Ta2CrIr (P4/mmm) was studied in r²SCAN, where its volume equals 15.3 Å³/atom. Within HSE06, ScPt2Ni (P4/mmm) is found to have a volume of 14.8 Å³/atom. Within rSCAN, B2 CoGa (Pm-3m) is found to have a volume of 11.5 Å³/atom. In experiments on it, the volume is 11.98 Å³/atom (diffraction). Within MACE-MPA-0 (machine-learned potential), In2Al4P3As3 (P3m1) is found to have a volume of 23.8 Å³/atom.